First-principles data

## MgNaSb (No. 129)
r2SCAN meta-GGA results
formation enthalpy: -0.65 eV per atom

## GaW₄Ge (No. 123)
GGA-PBEsol results
formation enthalpy: 0.18 eV per atom

## ZnGeO₃ (No. 38)
HSE06 hybrid DFT results
formation enthalpy: -1.61 eV per atom

## CuAlS2 (P42/m)
optB88-vdW results
volume per atom: 23.5 A^3/atom
experimental value: CuAlS2 (I-42d): volume 18.38 Å³/atom (diffraction)

## Ca₃BaTe₄ (No. 65)
GGA-PBEsol results
directionally averaged hole effective mass (harmonic mean): 0.326 m₀
Voigt–Reuss–Hill shear modulus: 22.45 GPa
E_VRH: 56.29 GPa
Poisson's ratio (Voigt–Reuss–Hill average): 0.254
polycrystalline P-wave velocity: 3.799 km s⁻¹

## Se (Cmme)
BEEF-vdW results
remark: without LO-TO splitting
maximum zone-center phonon frequency (no LO-TO splitting): 374 1/cm
experimental value: Se (trigonal, P3121): highest zone-centre phonon 237 cm⁻¹ (A1 Raman)

## GeSi3 (P3m1), at 2 GPa
DFT-LDA results
volume per atom: 20.0 A^3/atom

## InHgCsF₆ (No. 149)
DFT-LDA results
effective mass of electrons: 0.67 m₀

## Al₄Cr (No. 229)
MACE-MPA-0 (machine-learned potential) results
lowest zone-centre optic mode frequency (negative when imaginary): -92.13 1/cm

## Zn₂Hg₂STe₃ (No. 6)
DFT-LDA results
volume per atom: 28.2 A^3/atom

## Heusler InCu₂Zr
WC results
DOS near EF (about ±0.2 eV): 0.340 states/eV per atom
mean Fermi speed: 6.799 10⁵ m/s

## GaAl3N4 (P3m1), +1.2% uniaxial strain along [0001]
HSE06 hybrid DFT results
calculated smallest direct gap: 4.594 eV
experimental value: Al0.75Ga0.25N (alloy, wurtzite, P63mc): band gap 5.25 eV (film, 300 K, deep-UV photoluminescence)